DFT results

ScAlN2 in P3m1, O substituting for N (site 3 of 6), 1 in 18
functional: PBE
calculated widest DOS gap near the Fermi level EF: 2.434 eV
calculated ε(lowest unoccupied) − ε(highest occupied): 0.000 eV

rock-salt ScSe in Fm-3m, (001) surface, 5.4 Å film
functional: r²SCAN
work function φ: 3.31 eV

IrCoAl2 in P4/mmm, (110) surface, 4.1 Å film
functional: PBEsol
calculated energy band gap: 0.00 eV

WOS in No. 65
functional: PBEsol
N(E) within ~0.2 eV of EF: 0.346 states/eV per atom

IrCaS3 in No. 63
functional: SevenNet-l3i5 (machine-learned potential)
θD from the mean sound velocity: 282.1 K

marcasite-type ruthenium diantimonide
functional: r²SCAN
calculated ε(lowest unoccupied) − ε(highest occupied): 0.164 eV

1T-titanium diselenide, ultrathin sheet, 3-layer stack
functional: optB88-vdW
calculated energy band gap: 0.00 eV
experimental value: TiSe2 (normal phase, 2 trilayers, P-3m1): band gap = 0.05 eV (few layers, film, 2 layers, 300 K, ARPES lineshape fitting)

(11-20) ordered Mg0.5Zn0.5Se surface in No. 160, thickness t = 12.2 Å
functional: PBEsol
surface formation energy: 0.43 J m⁻²

Hf2Ti2NbN5 in R3m
functional: r²SCAN
ΔEf: -1.75 eV per atom

Mo2W2Nb in No. 107
functional: r²SCAN
N(E) within ~0.4 eV of EF: 0.407 states/eV per atom

Zn2BeCd2Mg3S8 in No. 35
functional: r²SCAN
electron effective mass: 0.24 m0

SiO2 in C2221, (110) surface, 4.4 Å film
functional: r²SCAN
ionization potential: 8.77 eV
experimental value: SiO2 (amorphous): ionisation energy = 9.4 eV

(100) InScY2N4 surface in No. 139, thickness t = 4.8 Å
functional: PBE
calculated energy band gap: 0.45 eV

MoGeSi in No. 107
functional: PBEsol
remark: without LO-TO splitting
highest Γ-point phonon frequency: 365 cm-1

(110) Au4Mn surface in No. 87, thickness t = 13.7 Å
functional: r²SCAN
N(E) within ~0.2 eV of EF: 0.314 states/eV per atom
near-EF spin polarization: -15.14 %
maximum local spin moment: 4.222 μ_B

BaSi2 in P6/mmm, (11-20) surface, 12.3 Å film
functional: PBEsol
surface formation energy: 0.49 J m⁻²

zinc-blende AlP in F-43m, (110) surface, 11.6 Å film
functional: PBE
calculated minimum direct energy gap: 1.674 eV
experimental value: bulk AlP (F-43m): smallest direct gap = 3.62 eV

GaReBe4 in No. 216
functional: PBE
N(E) within ~0.4 eV of EF: 0.479 states/eV per atom

rock-salt LuS in Fm-3m
functional: optB88-vdW
N(E) within ~0.4 eV of EF: 0.400 states/eV per atom

(11-20) AlIn2As3 surface in No. 156, thickness t = 8.5 Å
functional: HSE06
calculated energy band gap: 1.72 eV

rock-salt YN in Fm-3m
functional: HSE06@PBE
calculated energy band gap: 1.26 eV
experimental value: band gap = 1.5 eV

NbSeTe in No. 186, ultrathin sheet, 3-layer stack
functional: PBE+D3(BJ)
N(E) within ~0.2 eV of EF: 1.019 states/eV per atom

ScInLa2O6 in No. 146
functional: SevenNet-0 (machine-learned potential)
elastic stiffness constant C44: 52.41 GPa
highest Γ-point phonon frequency of the simulation cell: 604.8 cm-1

magnesium indium selenide in No. 166, ultrathin sheet, 2-layer stack
functional: r2SCAN+D4
electron affinity: 4.57 eV

VAlBi in P3112
functional: LDA
remark: doubtful
average volume per atom: 17.6 A^3/atom

ordered InP0.8As0.2 in No. 8, neutral indium vacancy (site 5 of 5), 30-atom supercell, referenced to the pure elements
functional: SevenNet-l3i5 (machine-learned potential)
formation energy: 2.76 eV

ordered Hf0.5Zr0.5O2 in No. 7, neutral oxygen vacancy (site 3 of 4), 24-atom supercell, referenced to the pure elements
functional: optB88-vdW
remark: doubtful: it includes the strain energy of another functional's geometry
formation energy: 6.89 eV

vacancy-ordered double perovskite Cs2PtBr6 in Fm-3m, (110) surface, 15.0 Å film
functional: SevenNet-0 (machine-learned potential)
surface formation energy: 0.07 J m⁻²

ordered Mg0.5Zn0.5O in No. 26
functional: HSE06@PBE
calculated energy band gap: 3.86 eV
experimental value: Mg0.5Zn0.5O (alloy): band gap = 4.5 eV (film)

ordered GaAs0.25P0.75 in No. 215
functional: LDA
average volume per atom: 20.3 A^3/atom

KCO2 in No. 55
functional: PBE
average volume per atom: 15.0 A^3/atom
experimental value: volume = 14.35 Å³/atom (diffraction)

ferroelectric LiNbO3 in R3c, (11-20) surface, 7.7 Å film
functional: PBEsol
electron affinity: 4.53 eV
experimental value: LiNbO3 (R3c): electron affinity = 1.5 eV